Calculated properties

compound	space group	case	method	remark	volume per atom [A^3/atom]	experimental value
VW8	I4/mmm, No. 139	-	SevenNet-0 (machine-learned potential)	-	16.0	-
La2Au3Al4Ge	P-4m2, No. 115	uniaxially strained by -2% along [100]	PET-OMat-S (machine-learned potential)	-	20.8	-
Ti5Ta4Pt	P4/mmm	-	DFT (r2SCAN)	-	17.0	-
C16H20S2	P-1, No. 2	external pressure of 2 GPa	vdW-DF3-opt2	-	8.0	-
AuSnSb	C2, No. 5	-	TM	doubtful: it relaxed to a cell whose proportions differ from the given one's by over 8%	25.6	-
IrCoSi	P4/nmm, No. 129	-	mBEEF	-	11.8	-
TiV2Cr	Immm, No. 71	-	DFT (r2SCAN)	-	13.6	-
ordered ZnS0.5Te0.5	R3m, No. 160	-	DFT-PBEsol	-	23.4	-
Sr3Cr2O8	R-3m	-	MACE-MPA-0 (machine-learned potential)	-	14.5	volume 13.89 Å³/atom (diffraction)
YLu2Sc3Pd6	Immm	-1% uniaxial strain along [001]	PET-OMat-S (machine-learned potential)	-	19.5	-
Na2TeF6	P-31c, No. 163	-	PET-MAD-S 1.6+D3(BJ) (machine-learned potential)	-	14.6	-
Mn3IrRhTe8	Cm, No. 8	external pressure of 4 GPa	DFT (r2SCAN)	doubtful: it relaxed to a cell whose proportions differ from the given one's by over 8%	24.2	-